{"formula": "CoRe3Er2", "sg": "#194", "xc": "r²SCAN", "remark": "4f moments left out", "largest atomic moment [μB]": 1.56, "magnetisation [T]": 0.00, "size of the spin polarisation at Fermi level [%]": 0.00, "lead of parallel spins over the best other order [meV per magnetic atom]": -54}
{"formula": "Mn2SiO4 olivine", "xc": "r²SCAN+U", "largest atomic moment [μB]": 4.26, "magnetisation [T]": 0.00, "lead of parallel spins over the best other order [meV per magnetic atom]": -22.9, "measured": "ordered moment = 5 μB (orthorhombic, for Mn, 4.2 K)"}
{"formula": "V2FeB2", "sg": "P4/mbm", "xc": "r²SCAN", "largest atomic moment [μB]": 2.12, "magnetisation [T]": 0.00, "size of the spin polarisation at Fermi level [%]": 0.00, "lead of parallel spins over the best other order [meV per magnetic atom]": -43}
{"formula": "Al3Mn4Ti2", "sg": "#139", "xc": "r²SCAN", "largest atomic moment [μB]": 3.29, "magnetisation [T]": 0.00, "size of the spin polarisation at Fermi level [%]": 0.00, "lead of parallel spins over the best other order [meV per magnetic atom]": -70}
{"formula": "TcWLi2O6", "sg": "#146", "xc": "r²SCAN+U", "largest atomic moment [μB]": 1.57, "magnetisation [T]": 0.00, "lead of parallel spins over the best other order [meV per magnetic atom]": -55.5}
{"formula": "Ca2Mn3O8", "sg": "C2/m", "xc": "HSE", "largest atomic moment [μB]": 2.61, "magnetisation [T]": 0.00, "lead of parallel spins over the best other order [meV per magnetic atom]": -8, "measured": "ordered moment = 2.5 μB (for Mn, 4 K, neutron powder diffraction)"}
{"formula": "VNbO4", "sg": "#14", "xc": "r²SCAN+U", "largest atomic moment [μB]": 1.46, "magnetisation [T]": 0.00}
{"formula": "CaCr4C4", "sg": "I4/m", "xc": "r²SCAN", "largest atomic moment [μB]": 0.73, "magnetisation [T]": 0.36, "size of the spin polarisation at Fermi level [%]": 13, "lead of parallel spins over the best other order [meV per magnetic atom]": 8}
{"formula": "Ga2FeMn", "sg": "#47", "xc": "r²SCAN", "largest atomic moment [μB]": 3.36, "magnetisation [T]": 0.00, "size of the spin polarisation at Fermi level [%]": 0.00, "lead of parallel spins over the best other order [meV per magnetic atom]": -73}
{"formula": "CoOs3", "sg": "P-6m2", "xc": "r²SCAN", "largest atomic moment [μB]": 1.72, "magnetisation [T]": 0.36, "size of the spin polarisation at Fermi level [%]": 13, "lead of parallel spins over the best other order [meV per magnetic atom]": 24}
{"formula": "Co3Ru", "sg": "P-6m2", "xc": "r²SCAN", "largest atomic moment [μB]": 1.94, "magnetisation [T]": 0.00, "size of the spin polarisation at Fermi level [%]": 0.00, "lead of parallel spins over the best other order [meV per magnetic atom]": -23.6}
{"formula": "MnCo2Si", "sg": "#44", "xc": "r²SCAN", "largest atomic moment [μB]": 3.17, "magnetisation [T]": 1.56, "size of the spin polarisation at Fermi level [%]": 30, "lead of parallel spins over the best other order [meV per magnetic atom]": 32, "measured": "MnCo2Si (Heusler, Fm-3m): ordered moment = 3.57 μB (for Mn); MnCo2Si (full Heusler, Fm-3m): saturation magnetisation = 1.27 T"}
{"formula": "Ir2LiO6", "sg": "#150", "xc": "r²SCAN", "remark": "the magnetic order is undecided", "largest atomic moment [μB]": 0.26, "magnetisation [T]": 0.00, "size of the spin polarisation at Fermi level [%]": 1, "lead of parallel spins over the best other order [meV per magnetic atom]": -2}
{"formula": "Heusler MnFe2Si", "xc": "r²SCAN", "largest atomic moment [μB]": 2.76, "magnetisation [T]": 0.00, "size of the spin polarisation at Fermi level [%]": 0.00, "lead of parallel spins over the best other order [meV per magnetic atom]": -50, "measured": "saturation moment per atom = 0.4625 μB (2 K, spontaneous magnetization)"}
{"formula": "AgCs2F6", "sg": "#139", "xc": "r²SCAN", "remark": "the magnetic order is undecided", "largest atomic moment [μB]": 0.38, "magnetisation [T]": 0.06, "lead of parallel spins over the best other order [meV per magnetic atom]": 1}
{"formula": "MnZnO3", "sg": "#148", "xc": "r²SCAN+U", "largest atomic moment [μB]": 2.65, "magnetisation [T]": 0.72, "lead of parallel spins over the best other order [meV per magnetic atom]": 5}
{"formula": "Ir2Ni3", "sg": "#166", "xc": "r²SCAN", "largest atomic moment [μB]": 0.95, "magnetisation [T]": 0.67, "size of the spin polarisation at Fermi level [%]": 36, "lead of parallel spins over the best other order [meV per magnetic atom]": 16}
{"formula": "Fe4CdMgO8", "sg": "#160", "xc": "r²SCAN+U", "largest atomic moment [μB]": 3.95, "magnetisation [T]": 0.74, "lead of parallel spins over the best other order [meV per magnetic atom]": -111}
{"formula": "brannerite-type V2MnO6", "sg": "#12", "xc": "r²SCAN+U+rVV10", "remark": "the magnetic order is undecided", "largest atomic moment [μB]": 4.07, "magnetisation [T]": 0.59, "lead of parallel spins over the best other order [meV per magnetic atom]": 0.0}
{"formula": "Co2NbGa", "sg": "Fm-3m", "xc": "r²SCAN", "largest atomic moment [μB]": 1.18, "magnetisation [T]": 0.45, "size of the spin polarisation at Fermi level [%]": 100, "lead of parallel spins over the best other order [meV per magnetic atom]": 121, "measured": "saturation moment per atom = 0.3475 μB"}
{"formula": "CaMn2O4-type Mn3O4", "xc": "r²SCAN", "largest atomic moment [μB]": 4.13, "magnetisation [T]": 0.00, "lead of parallel spins over the best other order [meV per magnetic atom]": -60, "measured": "Mn3O4 (body-centred tetragonal, I41/amd): saturation magnetisation = 0.274 T (0 K); Mn3O4 (hausmannite, I41/amd): ordered moment = 3.25 μB (for Mn, 4.7 K, octahedral B' site)"}
{"formula": "Fe4CeB4", "sg": "#86", "xc": "r²SCAN", "largest atomic moment [μB]": 1.50, "magnetisation [T]": 0.00, "size of the spin polarisation at Fermi level [%]": 0.00, "lead of parallel spins over the best other order [meV per magnetic atom]": -30}
{"formula": "MnCuCl3", "sg": "#15", "xc": "r²SCAN+U", "largest atomic moment [μB]": 4.48, "magnetisation [T]": 0.00, "lead of parallel spins over the best other order [meV per magnetic atom]": -1}
{"formula": "FeMnSi2", "sg": "#4", "xc": "r²SCAN", "largest atomic moment [μB]": 1.99, "magnetisation [T]": 0.81, "size of the spin polarisation at Fermi level [%]": 67, "lead of parallel spins over the best other order [meV per magnetic atom]": 21}
{"formula": "Pd4Fe", "sg": "#87", "xc": "r²SCAN", "largest atomic moment [μB]": 3.56, "magnetisation [T]": 0.74, "size of the spin polarisation at Fermi level [%]": 75, "lead of parallel spins over the best other order [meV per magnetic atom]": 14.9}
{"formula": "Be3Co", "sg": "#225", "xc": "r²SCAN", "remark": "the magnetic order is undecided", "largest atomic moment [μB]": 0.29, "magnetisation [T]": 0.00, "size of the spin polarisation at Fermi level [%]": 0.00, "lead of parallel spins over the best other order [meV per magnetic atom]": -1}
{"formula": "MnBaSe3", "sg": "#15", "xc": "r²SCAN+rVV10", "largest atomic moment [μB]": 3.17, "magnetisation [T]": 0.00, "lead of parallel spins over the best other order [meV per magnetic atom]": -27}
{"formula": "NbCoB2", "sg": "Pnma", "xc": "r²SCAN", "largest atomic moment [μB]": 1.12, "magnetisation [T]": 0.00, "size of the spin polarisation at Fermi level [%]": 0.00, "lead of parallel spins over the best other order [meV per magnetic atom]": -18}
{"formula": "V6Cu2O15", "sg": "#2", "xc": "r²SCAN", "remark": "the magnetic order is undecided", "largest atomic moment [μB]": 0.40, "magnetisation [T]": 0.03, "size of the spin polarisation at Fermi level [%]": 17, "lead of parallel spins over the best other order [meV per magnetic atom]": -3}
{"formula": "V3Ba2O9", "sg": "#4", "xc": "r²SCAN", "largest atomic moment [μB]": 0.69, "magnetisation [T]": 0.00, "lead of parallel spins over the best other order [meV per magnetic atom]": -4}
{"formula": "Co4K10O9", "sg": "#1", "xc": "r²SCAN", "largest atomic moment [μB]": 2.24, "magnetisation [T]": 0.00, "lead of parallel spins over the best other order [meV per magnetic atom]": -57}
{"formula": "NbFeMn2O6", "sg": "#146", "xc": "r²SCAN+U", "largest atomic moment [μB]": 4.17, "magnetisation [T]": 0.00, "lead of parallel spins over the best other order [meV per magnetic atom]": -72}